First-principles data

Within PBEsol, trigonal Al3AsSb2 (space group P3m1, trigonal) is found to have a transverse speed of sound in a polycrystal of 2.781 km/s and an elastic Debye temperature of 307.1 K.
InAl4N2As3 (space group I-4m2) was studied in PET-OMAD-S (machine-learned potential), where its shear modulus (Hill average) equals 40.03 GPa, its Young's modulus (Hill average) equals 105.4 GPa, its elastic constant C11 equals 157.5 GPa, its elastic constant C12 equals 59.17 GPa, its elastic constant C13 equals 78.84 GPa and its elastic constant C33 equals 114.1 GPa.
Within PBEsol, tetragonal AlCuZr2 (space group I4/mmm, tetragonal) is found to have an elastic constant C13 of 109.2 GPa, an elastic constant C33 of 153.3 GPa, an elastic constant C44 of 79.90 GPa, a Drude plasma energy (mean over directions) of 4.587 eV, a Drude plasma energy (in the basal plane) of 4.909 eV and a Drude plasma energy (along c) of 3.865 eV.
orthorhombic MoNbHf4 (space group Cmmm, orthorhombic) was studied in r2SCAN, where its volume equals 20.3 Å³ per atom.
tetragonal Sc2O3 (space group P-421c, tetragonal) was studied in LDA, where its calculated band gap equals 4.06 eV. Experimentally, Sc2O3 (cubic, Ia-3) has a band gap of 6.0 eV.
monoclinic Al5CuCo2 (space group Pm, monoclinic) was studied in MACE-MPA-0 (machine-learned potential), where its bulk modulus equals 135 GPa.
Within HISS, trigonal Sr2CN2F2 (space group P-3m1, trigonal) (remark: without LO-TO splitting) is found to have a top optical phonon of 2203 cm⁻¹.
cubic CaF2 (space group Fm-3m, cubic) (-2% uniaxial strain along [110]) was studied in PBEsol, where its volume equals 13.2 Å³ per atom. In experiments on unstrained CaF2 (Fm-3m), the volume is 13.59 Å³/atom (298 K, diffraction).